Band gap: theory against experiment

monoclinic CoSb2: calculated: HSE06 hybrid DFT 0.00 eV; r2SCAN meta-GGA 0.00 eV; DFT-LDA 0.00 eV; GGA-PBEsol 0.00 eV; GGA-PBE 0.00 eV | expt.: 0.17 eV (thermal gap)
C (Fd-3m): calculated: mBJ 4.95 eV; GGA-PBEsol 4.03 eV; GW (G0W0 from HSE06) 5.90 eV; DFT-LDA 4.17 eV; GW (G0W0 from PBEsol) 5.43 eV | expt.: 5.47 eV (diamond); 5.33 eV (diamond, 298 K); 5.5 eV (diamond, 298 K); 5.3 eV (diamond, 300 K)
corundum-type In2O3 (R-3c): calculated: r2SCAN meta-GGA 1.79 eV; DFT-LDA 1.08 eV; PBE0 3.47 eV; GW (G0W0 from r2SCAN) 2.99 eV; GGA-PBEsol 1.09 eV | expt.: 3.08 eV (optical gap, rhombohedral (corundum-type), from the matched diffraction card and hexagonal indexing, powder, UV-visible absorption); 3.7 eV (optical gap, corundum (α)); 3.0 eV (corundum type, approximate)
ZrSi2-type HfSi2: calculated: GGA-PBEsol 0.00 eV; BLYP 0.00 eV; DFT-LDA 0.00 eV; r2SCAN meta-GGA 0.00 eV; GGA-PBE 0.00 eV | expt.: 0 eV (metallic, no gap)
La2CrO6 (C2/c): calculated: GW (G0W0 from r2SCAN) 3.92 eV; GGA-PBE 2.06 eV; GGA-PBEsol 2.00 eV; HSE06 hybrid DFT 3.30 eV; r2SCAN meta-GGA 2.26 eV | expt.: 2.39 eV (powder, diffuse reflectance absorption edge)
LuPd2Sn (Fm-3m): calculated: r2SCAN meta-GGA 0.00 eV; LAK 0.00 eV; GGA-PBEsol 0.00 eV; HSE06 hybrid DFT 0.00 eV; optPBE-vdW 0.00 eV | expt.: 0 eV (BiF3 type, a metal, no gap)
sulvanite-type Cu3TaSe4 (P-43m): calculated: r2SCAN meta-GGA 1.78 eV; GGA-PBE 1.61 eV; HSE06 hybrid DFT 2.47 eV; PBE0 3.26 eV; GGA-PBEsol 1.55 eV | expt.: 2.43 eV (powder, optical absorption); 2.35 eV
PdSn2 (I41/acd): calculated: DFT-LDA 0.00 eV; r2SCAN+rVV10 0.00 eV; r2SCAN meta-GGA 0.00 eV | expt.: 0 eV (a metal, no gap)
bronze-phase TiO2: calculated: mBJ 3.73 eV; r2SCAN meta-GGA 3.20 eV; GW (G0W0 from r2SCAN) 4.55 eV; DFT-LDA 2.78 eV; HSE06 hybrid DFT 4.38 eV | expt.: 3.0 eV (TiO2 (B), n-type)
Re3B (Cmcm): calculated: GGA-PBE 0.00 eV; DFT-LDA 0.00 eV; WC 0.00 eV; GGA-PBEsol 0.00 eV; r2SCAN meta-GGA 0.00 eV | expt.: 0 eV (a metal, no gap)
α-GeS (Pnma): calculated: HSE06 hybrid DFT 1.40 eV; GGA-PBEsol 0.74 eV; DFT-LDA 0.75 eV; revTPSS 0.65 eV | expt.: 1.59 eV (single crystal, room-temperature absorption); 1.69 eV (orthorhombic layered, 80 K, optical absorption); 1.8 eV (300 K)
LiHg3 (P63/mmc): calculated: r2SCAN meta-GGA 0.00 eV; DFT-LDA 0.00 eV; LDA (VWN) 0.00 eV; GGA-PBE 0.00 eV; GGA-PBEsol 0.00 eV | expt.: 0 eV (DO_19, a metal, no gap)